Computed values

formula	space group	case	experimental value	method	volume [Å³ per atom]
Nb4FeGe	P4/mcc	-	-	PBE	16.7
ZrTiCN	P4/mmm	+3% uniaxial strain along [100]	-	revTPSS	11.5
ordered Ge0.5Sn0.5O2	Pmn21	-	-	PBEsol	10.8
ordered InAs0.5Sb0.5	R3m	-	-	PBEsol	31.4
ZnBiF6	R-3	+2.4% uniaxial strain along [0001]	-	PBE	17.1
ordered HgS0.5Se0.5	Cm	-	-	r²SCAN	27.9
silicon(IV) oxide	C2/c	-1.5% uniaxial strain along [100]	unstrained SiO2 (P3121): volume = 12.58 Å³/atom (diffraction)	r²SCAN	14.5
AlHgO2	R-3m	at 8 GPa	-	PET-MAD-S 1.6 (machine-learned potential)	10.9
TaSiC2	P3m1	-1.2% uniaxial strain along [0001]	-	PBEsol	12.1
TiSi2O6	C2	-	-	LDA	12.7
Al2InNP2	P3m1	-	-	vdW-DF-C09	18.9
NaCl-type lanthanum monosulphide	-	-	volume = 25.08 Å³/atom (diffraction)	PBEsol	24.5
polar orthorhombic hafnium(IV) oxide	Pca21	+3% biaxial strain in the (001) plane	unstrained HfO2 (P21/c): volume = 11.53 Å³/atom (diffraction)	LDA	11.2
CdHgBr4	P-4m2	-0.75% biaxial strain in the (001) plane	-	LDA	30.1
Mg6ZnO7	R-3m	-	-	MACE-MPA-0 (machine-learned potential)	9.7
ordered ZnS0.75Te0.25	Cm	-	-	MACE-MPA-0 (machine-learned potential)	22.4
Hg6SSe3Te2	P3m1	-	-	Stillinger-Weber (force field)	29.3
Co4MoTi	F-43m	+1% uniaxial strain along [111]	-	MACE-MPA-0 (machine-learned potential)	12.3
Mg3Hf2O7	Cmc21	+4.5% biaxial strain in the (001) plane	-	PBEsol	11.7
ordered TiSi0.5Ge1.5	C2	-1% uniaxial strain along [001]	-	r²SCAN	15.3
Ge3Si11	Imm2	-	-	GFN1-xTB (tight binding)	22.5
GaCu3Ni3Ta	Pmmm	-	-	PBEsol	12.0
Heusler SnNi2Li	-	+2% biaxial strain in the (110) plane	unstrained SnNi2Li (Fm-3m): volume = 13.25 Å³/atom (diffraction)	r²SCAN	13.4
WVN2	Imm2	+2.4% uniaxial strain along [001]	-	PBE	9.7